First-principles data

1. MoNiO3 (space group R-3), +2% biaxial strain in the (0001) plane: rVV10 net spin moment 0.20 μ_B/atom
2. 2H-AsGa: PET-OMAD-S (machine-learned potential) average volume per atom 22.7 Å³/atom; vs expt.: AsGa (F-43m): volume = 22.59 Å³/atom (diffraction)
3. Ag10InSn (space group C2/m), +3% biaxial strain in the (001) plane, other dimensions held: DFT-r2SCAN wavenumber of the lowest-lying optical phonon at the Brillouin zone centre (negative if imaginary) 35.82 1/cm
4. PdSe2 (space group Pbca), +2% uniaxial strain along [100], other dimensions held: optB86b-vdW strain energy 2.707 meV per atom, σ (uniaxial, tension positive) 2.135 GPa
5. OSb2Se2 (space group C2/m): r²SCAN+D3(BJ) average volume per atom 23.9 Å³/atom
6. Br4LiNaSr (space group Cm), at 1 GPa: DFT-HSE06 cell length a 14.91 angstrom, b-axis length 4.472 angstrom, unit-cell parameter c 6.742 angstrom, density ρ 3.428 g/cm^3, avg. NN distance r_NN 2.680 angstrom, smallest first-neighbour distance of sodium 2.754 angstrom
7. NaCaCdInBr6 (space group R3): DFT-HSE06 polycrystalline shear modulus in the Voigt-Reuss-Hill approximation 7.61 GPa, Hill Young's modulus E_H 20.55 GPa, elastic stiffness c11 34.47 GPa, elastic stiffness c12 20.03 GPa, elastic stiffness c13 17.60 GPa, elastic stiffness c33 29.35 GPa
8. Ge5Si3 (space group Cm), +2% biaxial strain in the (010) plane, other dimensions held: DFT-PBEsol wavenumber of the lowest-lying optical phonon at the Brillouin zone centre (negative if imaginary) 69.93 1/cm
9. Nb5Pt3 (space group Cmmm): DFT (LDA) (remark: doubtful: it includes the strain energy of another functional's geometry) formation enthalpy -0.46 eV/atom
10. C2Mo3N2Nb (space group P-3m1): DFT-PBEsol bulk modulus 358 GPa
11. MoN3W2 (space group Cm): PET-MAD-S 1.6 (machine-learned potential) formation enthalpy -0.28 eV/atom
12. C3HfVW (space group P-3m1): HISS+SOC DOS near E_F (about ±0.4 eV) 0.301 states/eV per atom
13. AsGa3InP3 (space group R3m), -1.5% biaxial strain in the (0001) plane: GFN1-xTB (tight binding) (remark: without LO-TO splitting) ω_max(Γ) 349 1/cm
14. Ta4Pt (space group I4/m): PET-OMat-S (machine-learned potential) bulk modulus 208 GPa
15. HfZr2SiO8 (space group I-42m), at 15 GPa: AM05 calculated band gap E_g 4.07 eV
16. Br2CdFTl (space group P2_1/m), -1% biaxial strain in the (001) plane: HSE06+BSE refractive index at 589 nm including excitonic effects 2.266